Within vdW-DF-cx, orthorhombic ZrAgInSn intermetallic (space group Pmmm) is found to have a calculated electronic band gap of 0.00 eV.

trigonal Zr₂Nb₄C₃ (zirconium niobium carbide) (space group P3̄m1) (cell parameters taken from Ti₂Nb₄C₃) was studied in vdW-DF3-opt1, where its calculated electronic band gap equals 0.00 eV.

Within hybrid DFT (HSE06), trigonal Mg₂Y₃In intermetallic (space group P3̄m1) is found to have a calculated electronic band gap of 0.00 eV.

hexagonal RuNi₂Cu intermetallic (space group P6̄m2) (-1.5% axial strain in the [11̄00] direction) was studied in DFT (r2SCAN), where its calculated electronic band gap equals 0.00 eV.

Within r²SCAN+D3(BJ), C6Br4O6Ru2 (space group C2/m) (at 2 GPa) is found to have a calculated electronic band gap of 2.54 eV.

Within hybrid DFT (HSE06), Ag2LaCu (space group F-43m) is found to have a calculated electronic band gap of 0.00 eV.

Within mBEEF, stishovite (silica) (-2% axial strain in the [100] direction) is found to have a calculated electronic band gap of 6.72 eV. Experimentally, unstrained SiO2 (P42/mnm) has an optical gap of 8.75 eV (single crystal, 290 K, optical absorption threshold).

Within B3PW91, rock-salt BaTe (space group Fm-3m) (at 0.5 GPa) is found to have a calculated electronic band gap of 2.38 eV.

Within hybrid DFT (HSE06), ZrAgGa (space group P63/mmc) is found to have a calculated electronic band gap of 0.00 eV.

orthorhombic Ti₂MoAl intermetallic (space group Ama2) was studied in r²SCAN+SOC, where its calculated electronic band gap equals 0.00 eV.

monoclinic MgS₅SeSr₅ (space group Cm) was studied in evGW@r²SCAN, where its calculated electronic band gap equals 4.33 eV.

CdMgSSe (space group Pmn21) was studied in DFT (r2SCAN), where its calculated electronic band gap equals 2.36 eV.

Within hybrid DFT (HSE06), monoclinic B₂La₂O₄SSe (space group Cm) is found to have a calculated electronic band gap of 3.71 eV.

KAsF4 (space group C2) (+1.5% biaxial strain in the (001) plane, other dimensions held) was studied in HISS, where its calculated electronic band gap equals 7.01 eV.

Within WC, trigonal La₂C (lanthanum carbide) (space group P3̄m1) (cell parameters taken from Y₂C) is found to have a calculated electronic band gap of 0.00 eV.

Within DFT (PBEsol), monoclinic CdCu₂GeSeTe₃ (space group Cm) (+1.5% (001) biaxial strain, out-of-plane dimension fixed) is found to have a calculated electronic band gap of 0.00 eV.